| formula | symmetry | system | functional | remark | result | experiment |
|---|---|---|---|---|---|---|
| Pb3SnTi2O9 | No. 65 | - | GGA-PBEsol | doubtful | average electron effective mass 1.17 mₑ | - |
| Mn2Te3 | No. 167 | (0001) plane strained biaxially by +0.8% | DFT-LDA | - | density of states within about 0.2 eV of the Fermi energy 0.845 states/eV per atom; maximum site-projected spin moment 2.499 μ_B | - |
| Ca6SiGeO2 | Imm2 | +2.4% uniaxial strain along [100] | HSE06@PBE | - | calculated direct gap E_g,dir 0.733 eV | unstrained Ca6SiGeO2 (alloy, Pnma): band gap = 0.84 eV (diffuse reflectance) |
| ZrNb4C2N3 | No. 166 | external pressure of 5 GPa | AM05 | - | density of states within about 0.2 eV of the Fermi energy 0.415 states/eV per atom | - |
| In2Ga3N5 | R3m | - | PET-OMat-S (machine-learned potential) | - | lowest q = 0 optical phonon frequency ν_opt (minus sign if imaginary) 60.46 cm⁻¹ | - |
| SnWO5 | No. 26 | - | r2SCAN+rVV10 | - | calculated E_g 1.65 eV | - |
| Ge3Si7 | R3m | at 3 GPa | GFN1-xTB (tight binding) | - | atomic volume 21.8 Å³/atom | - |
| PbCaTi2O6 | No. 160 | (0001) plane strained biaxially by -3% | GGA-PBEsol | - | unit-cell parameter a 5.332 angstrom; lattice parameter c 13.97 angstrom; density 6.355 g/cm3; ⟨d_NN⟩ 1.979 angstrom; minimum first-shell distance around O 1.851 angstrom; longest O bond length in the first coordination shell 2.027 angstrom | - |
| ZrSSe | - | sheet | DFT-LDA | - | harmonic mean of the directional hole effective masses 0.170 mₑ | - |
| NiCo2Si6 | No. 164 | external pressure of 5 GPa | GGA-PBE | - | atomic volume 12.7 Å³/atom | - |
| GaNbO4 | No. 65 | +1.5% biaxial strain in (001), no Poisson relaxation | GGA-PBE | - | calculated E_g 1.56 eV | - |
| CoPtMnNi | No. 99 | - | PET-OMat-S (machine-learned potential) | doubtful: it relaxed to a cell whose proportions differ from the given one's by over 8% | Voigt–Reuss–Hill shear modulus 63.94 GPa; E_Hill 171.4 GPa; elastic constant C11 240.9 GPa; elastic constant C12 155.2 GPa; elastic constant C13 163.2 GPa; elastic constant C33 185.1 GPa | - |
| KLiAu2S2 | No. 38 | - | PBE+D3(BJ) | - | formation energy per atom -0.66 eV atom⁻¹ | - |
| Sr2GaSbO6 | P4/mbm | - | mBJ | - | calculated E_g 2.20 eV | Sr2GaSbO6 (B-site ordered tetragonal double perovskite, I4/m): band gap = 3.83 eV (powder, 300 K, diffuse reflectance) |
| TaSiC2 | P-4m2 | on the lattice of VSiC2 | DFT-LDA | - | total density of states (TDOS) at E_F 0.487 states/eV per atom; average v_F 4.387 10⁵ m/s | - |
| NaLiNb2O6 | No. 146 | +1.6% biaxial strain in (11-20), no Poisson relaxation | GGA-PBE | - | ⟨d_NN⟩ 1.957 angstrom; minimum first-shell distance around Na 2.374 angstrom; longest Na bond length in the first coordination shell 2.554 angstrom | - |